Computed values

Crystal & Space group & System & Theory & Remark & Result & measured \\
\hline
PtPdSi2 & P21 & - & SCAN & - & calculated band gap 0.00 eV & - \\
WC-type niobium(III) nitride & P$\bar{6}$m2 & -1.2% biaxial strain in the (10-10) plane & LDA & - & volume 10.3 Å³ per atom & unstrained NbN (P-6m2): volume 10.44 Å³/atom (diffraction) \\
Si$_{5}$C$_{3}$Ge$_{2}$ & Imm2 & - & PBEsol & - & calculated band gap 0.00 eV & - \\
Pt6AgZn & P4/mmm & +0.5% uniaxial strain along [100] & PBEsol & - & lattice constant c 7.792 Å; density 18.69 g/cm³; mean distance to the nearest neighbour 2.730 Å; shortest distance from Pt to its first shell of neighbours 2.715 Å; longest distance from Pt to its first shell of neighbours 2.808 Å; mean transverse strain -0.200 % & - \\
InTe & C2/m & on the lattice of InSe & PBE+D3 & doubtful: it relaxed to a cell whose proportions differ from the given one's by over 8% & bulk modulus 48 GPa & InTe (I4/mcm): bulk modulus 28.7 GPa (high-pressure diffraction) \\
hexagonal caesium magnesium chloride & P6$_{3}$/mmc & +0.5% biaxial strain in the (0001) plane & PBE & - & lowest optical phonon at the zone centre (negative if imaginary) 28.97 cm⁻¹; mean electronic relative permittivity 2.607; long-wavelength refractive index (mean over directions) 1.615; birefringence (extraordinary less ordinary index) 0.018 & - \\
tetragonal zirconium trialuminide & - & +1.5% biaxial strain in the (001) plane & r2SCAN & - & strain normal to the (001) plane -0.657 % & - \\
TaMo$_{3}$S$_{5}$Te$_{3}$ & Pm & -3.6% biaxial strain in the (001) plane, other dimensions held & PBE+D3(BJ) & - & mean distance to the nearest neighbour 2.474 Å; shortest distance from Ta to its first shell of neighbours 2.385 Å; longest distance from Ta to its first shell of neighbours 2.385 Å & - \\
B2 TiFe & - & - & EAM (force field) & - & volume 14.1 Å³ per atom & volume 13.18 Å³/atom (diffraction) \\
Gd3Ru2Ga & Fd-3m & - & PBE+U & - & formation energy -0.28 eV per atom & - \\
WC-type molybdenum mononitride & P$\bar{6}$m2 & +0.8% biaxial strain in the (0001) plane & r2SCAN & without LO-TO splitting & highest zone-center phonon 498 cm⁻¹ & - \\
ScInAlN$_{3}$ & P3m1 & - & PBEsol & - & elastic constant C33 439.0 GPa; elastic constant C44 112.3 GPa; Poisson's ratio (Hill average) 0.251; longitudinal speed of sound in a polycrystal 8.043 km/s; transverse speed of sound in a polycrystal 4.637 km/s; elastic Debye temperature 695.5 K & - \\
LiAg$_{5}$Sn$_{2}$ & Pm & - & LAK & doubtful: it includes the strain energy of another functional's geometry & formation energy 0.08 eV per atom & - \\
Ag$_{2}$TaNbO$_{6}$ & R3 & - & MACE-MPA-0 (machine-learned potential) & - & lowest optical phonon at the zone centre (negative if imaginary) 60.58 cm⁻¹ & - \\
Ga4TeSe3 & P3m1 & +1.5% shear strain between [1-100] and [0001] & LDA & doubtful: the gap is so narrow that the bands may be inverted & hole mass (harmonic mean over directions) 0.098 m_e & - \\
Ga$_{3}$Al$_{3}$P$_{5}$As & Pmm2 & - & HSE06@PBE & - & calculated band gap 2.08 eV & - \\